Computed values

We ran PBEsol on MoO3 (P63) (+2.4% biaxial strain in the (10-10) plane) (remark: without LO-TO splitting) and found that its highest phonon wavenumber at q = 0 (without LO–TO splitting) is 961 1/cm. Measurements on unstrained MoO3 (α, orthorhombic, Pnma) find a highest zone-centre phonon of 995 cm⁻¹ (powder, Raman-active modes only, Raman scattering).
When SrAuZnGa (R3m) is calculated with HSE06 (remark: without LO-TO splitting), the highest phonon wavenumber at q = 0 (without LO–TO splitting) is 184 1/cm.
When orthorhombic SrO$_{2}$ (strontium dioxide) (Immm) (constrained to the CaO$_{2}$ lattice) is calculated with MACE-MPA-0 (machine-learned potential) (remark: without LO-TO splitting), the highest phonon wavenumber at q = 0 (without LO–TO splitting) is 891 1/cm. Measurements on unstrained SrO2 (I4/mmm) find a highest zone-centre phonon of 865 cm⁻¹ (powder, Raman).
When Ag3PS4 (I-42m) is calculated with SevenNet-0 (machine-learned potential) (remark: without LO-TO splitting), the highest phonon wavenumber at q = 0 (without LO–TO splitting) is 400 1/cm.
When cubic strontium tin sulfide Sr$_{6}$SnS$_{8}$ (Fm$\bar{3}$m) (constrained to the Ca$_{6}$SnS$_{8}$ lattice) is calculated with r2SCAN (remark: without LO-TO splitting), the highest phonon wavenumber at q = 0 (without LO–TO splitting) is 316 1/cm.
When monoclinic SrPbC$_{4}$N$_{4}$S$_{4}$ (C2) (constrained to the BaPbC$_{4}$N$_{4}$S$_{4}$ lattice) is calculated with SevenNet-l3i5 (machine-learned potential) (remark: without LO-TO splitting), the highest phonon wavenumber at q = 0 (without LO–TO splitting) is 2069 1/cm.
When rhombohedral silver strontium cadmium chloride Ag$_{2}$SrCdCl$_{6}$ (R3) is calculated with r2SCAN (remark: without LO-TO splitting), the highest phonon wavenumber at q = 0 (without LO–TO splitting) is 246 1/cm.
We ran r2SCAN on ScSi2NbO8 (I-4m2) (remark: without LO-TO splitting) and found that its highest phonon wavenumber at q = 0 (without LO–TO splitting) is 1046 1/cm.
When wurtzite SiGe (P6$_{3}$mc) (at a pressure of 2 GPa) is calculated with PBEsol (remark: without LO-TO splitting), the highest phonon wavenumber at q = 0 (without LO–TO splitting) is 414 1/cm. Experimentally, Si0.5Ge0.5 (diamond-type random alloy, Fd-3m) has a highest zone-centre phonon of 490 cm⁻¹ (film, 300 K, Raman scattering).
When VFeSb (F-43m) (-0.8% biaxial strain in the (001) plane) is calculated with PBEsol (remark: without LO-TO splitting), the highest phonon wavenumber at q = 0 (without LO–TO splitting) is 290 1/cm.
When Li2CdSnS4 (I-42m) is calculated with PBEsol (remark: without LO-TO splitting), the highest phonon wavenumber at q = 0 (without LO–TO splitting) is 383 1/cm.
We ran MACE-MPA-0+D3(BJ) (machine-learned potential) on magnesium metagermanate ilmenite (-1.5% equibiaxial strain in (10$\bar{1}$0)) (remark: without LO-TO splitting) and found that its highest phonon wavenumber at q = 0 (without LO–TO splitting) is 702 1/cm. Measurements on unstrained MgGeO3 (R-3) find a highest zone-centre phonon of 722 cm⁻¹ (powder, Raman and infrared spectroscopy).
We ran PBEsol on Pb3Sn2SeTe4 (I4mm) (-1.2% uniaxial strain along [100]) (remark: without LO-TO splitting) and found that its highest phonon wavenumber at q = 0 (without LO–TO splitting) is 119 1/cm.
When orthorhombic SrS$_{2}$ (strontium disulfide) (Immm) is calculated with PBEsol (remark: without LO-TO splitting), the highest phonon wavenumber at q = 0 (without LO–TO splitting) is 466 1/cm. Measurements on SrS2 (C2/c) find a highest zone-centre phonon of 474 cm⁻¹ (nanostructure, Raman).
When Mn2CoIn (F-43m) (-1.5% biaxial strain in the (111) plane) is calculated with HISS (remark: not the ground state; doubtful; without LO-TO splitting), the highest phonon wavenumber at q = 0 (without LO–TO splitting) is 223 1/cm.
When rhombohedral copper tin antimonide Cu$_{2}$SnSb (R$\bar{3}$m) is calculated with PBEsol (remark: without LO-TO splitting), the highest phonon wavenumber at q = 0 (without LO–TO splitting) is 166 1/cm.
When tetragonal Sc-Ru-Pt compound Sc$_{3}$Ru$_{2}$Pt (P4/mmm) is calculated with SevenNet-0 (machine-learned potential) (remark: without LO-TO splitting), the highest phonon wavenumber at q = 0 (without LO–TO splitting) is 239 1/cm.
When FrInS2 (C2/c) is calculated with PET-MAD-S 1.6+D3(BJ) (machine-learned potential) (remark: without LO-TO splitting), the highest phonon wavenumber at q = 0 (without LO–TO splitting) is 347 1/cm.
We ran PBEsol on tetragonal zirconium molybdenum nitride ZrMoN (P4/nmm) (remark: without LO-TO splitting) and found that its highest phonon wavenumber at q = 0 (without LO–TO splitting) is 566 1/cm.
We ran r2SCAN on C11b Cr$_{2}$Al (I4/mmm) (-0.8% equibiaxial strain in (110)) (remark: without LO-TO splitting) and found that its highest phonon wavenumber at q = 0 (without LO–TO splitting) is 407 1/cm.
We ran PBEsol on BiTlF6 (R-3) (+2.4% biaxial strain in the (10-10) plane) (remark: without LO-TO splitting) and found that its highest phonon wavenumber at q = 0 (without LO–TO splitting) is 500 1/cm.
We ran PBEsol on orthorhombic calcium thorium sulfide Ca$_{2}$ThS$_{4}$ (Cmmm) (uniaxial strain ∥ [001]: -3%) (remark: without LO-TO splitting) and found that its highest phonon wavenumber at q = 0 (without LO–TO splitting) is 284 1/cm.
We ran MACE-MPA-0 (machine-learned potential) on rhombohedral lithium gold selenide Li$_{3}$AuSe$_{2}$ (R$\bar{3}$c) (remark: without LO-TO splitting) and found that its highest phonon wavenumber at q = 0 (without LO–TO splitting) is 283 1/cm.
When TiSnS2Se2 (Pm) is calculated with HSE06+D3(BJ) (remark: without LO-TO splitting), the highest phonon wavenumber at q = 0 (without LO–TO splitting) is 361 1/cm.